With DFT (PBEsol), we obtain for Ca2Y2AgAuTe6 (Amm2) (-1% biaxial strain in the (001) plane) a volume of 28 A^3/atom.
Calculations on SrMgPd2 (R-3m) with hybrid DFT (HSE06) yield a computed bandgap of 0.0 eV.
With rMS-RPBEl, we obtain for intermetallic TaAu (P4/mmm, No. 123) a formation energy per atom of -0.1 eV atom⁻¹.
Calculations on GeCl3 (R-3, No. 148) with SCAN+rVV10 yield a volume of 29 A^3/atom.
With DFT (PBEsol), we obtain for Na2GeBrCl3 (Amm2, No. 38) an average ε∞ of 3.445 and a static refractive index n(0) averaged over directions of 1.856.
With DFT (r2SCAN), we obtain for Ge3Si5 (R3m, No. 160) (uniaxial strain ∥ [0001]: +1.6%) a volume of 21 A^3/atom.
With DFT (PBEsol), we obtain for intermetallic Au5Sn (C2/m, No. 12) a mean interatomic distance between gold and its 12 nearest neighbouring atoms of 2.936 Å.
Calculations on TiV3C2 (P3m1) with PBEsol+SOC yield a N(E) within ~0.2 eV of EF of 0.829 states/eV per atom.
Calculations on LiHg2TlSe2O2 (C2) with DFT (r2SCAN) yield a ⟨d⟩ from the O site to its 4 NNs of 2.184 Å.
With hybrid DFT (HSE06), we obtain for Pb2Ti3O8 (C2/m) (+0.5% biaxial strain in the (010) plane) a computed bandgap of 2.9 eV.
Calculations on intermetallic Fe2CoSn (F-43m, No. 216) with DFT (r2SCAN) yield a total magnetic moment per atom of 1.6 Bohr magnetons per atom.
With DFT (r2SCAN), we obtain for Ag2TlBiCl6 (R3) (+2% biaxial strain in the (0001) plane) a volume of 29 A^3/atom.
Calculations on beryllium mercury zinc sulfide (BeHgZnS3) (Imm2, No. 44) with ωB97X yield a computed Eg^dir of 7.171 eV.
Experimentally, YTaO4 (M' monoclinic, P2/c) has a formation enthalpy of -2067 kJ/mol (powder, 298 K, oxide melt solution calorimetry with literature oxide enthalpies). With LAK, we obtain for YTaO4 (I41/amd) (remark: doubtful: it includes the strain energy of another functional's geometry) a formation energy per atom of -3.5 eV atom⁻¹.
With rev-vdW-DF2, we obtain for intermetallic Nb2Ta (C2/m, No. 12) a N(E) within ~0.2 eV of EF of 1.444 states/eV per atom and a mean Fermi velocity ⟨vF⟩ of 4.638 10⁵ m/s.
Calculations on cesium rubidium gold phosphide (Cs3RbAu2P2) (Pm, No. 6) with hybrid DFT (HSE06) yield a computed bandgap of 1.3 eV.
With DFT (r2SCAN), we obtain for intermetallic Zr2PdNi3Al2 (P3m1, No. 156) a volume of 15 A^3/atom.
With hybrid DFT (HSE06), we obtain for MgCdSeTe (R3m) a computed Eg^dir of 1.797 eV.
Calculations on Ta2Nb3N5 (P-6m2) with PET-OMat-S (machine-learned potential) yield a bulk elastic modulus of 328 GPa.
With MACE-MPA-0 (machine-learned potential), we obtain for Sc2PO (R-3m) a volume of 15 A^3/atom.
Calculations on Sr2PtH4 (I4/mmm) (+2% biaxial strain in the (001) plane, other dimensions held) with DFT (r2SCAN) yield a computed Eg^dir of 1.545 eV.
With HSE03, we obtain for magnesium manganese zinc oxide (MgMn2Zn4O7) (R3m, No. 160) (in the MgCd2Zn4O7 lattice) a total magnetic moment per atom of 0.7 Bohr magnetons per atom.
Calculations on CoCN2 (P63/mmc) (-1% biaxial strain in the (0001) plane) with rMS-RPBEl yield a computed bandgap of 0.0 eV.
Calculations on magnesium tin oxide (Mg2SnO4) (Imma, No. 74) with r2SCAN+D3(BJ) yield a formation energy per atom of -2.5 eV atom⁻¹.
Calculations on zinc blende SiGe (F-43m, No. 216) (+1.2% biaxial strain parallel to (110)) with PET-MAD-S 1.6 (machine-learned potential) yield a strain energy Es of 3.043 meV/atom and a direction-averaged in-plane stress σip (positive for tension) of 1.917 GPa.
Calculations on L10 TaIr (uniaxial strain ∥ [100]: +1.5%) with hybrid DFT (HSE06) yield a lowest zone-center optical phonon frequency (negative if imaginary) of 122.1 1/cm.
With DFT (PBEsol), we obtain for HgCd3S2Se2 (Pmm2, No. 25) a θD from elastic constants of 184.2 K.
Calculations on In2Ga2AsP2Sb (P2, No. 3) (-2% biaxial strain parallel to (100)) with MACE-MPA-0 (machine-learned potential) yield a volume of 26 A^3/atom.
With rMS-RPBEl, we obtain for zirconium nitride (Zr3N2) (R-3m, No. 166) (at 4.5 GPa) a volume of 14 A^3/atom.
As measured, unstrained InSe (P63/mmc) has a highest zone-centre phonon of 227 cm⁻¹ (micro-Raman at room temperature). Calculations on beta-InSe (uniaxial strain ∥ [1-100]: +2%) with r2SCAN+D3(BJ) (remark: without LO-TO splitting) yield a highest Γ-point phonon frequency of 226 1/cm.
Calculations on LiTiIrSn (F-43m) with AM05 yield a computed Eg^dir of 1.534 eV.
With SOGGA, we obtain for yttrium indium selenide (YInSe3) (P2_1/m, No. 11) a hole effective mass mh* harmonically averaged over directions of 0.396 m_e.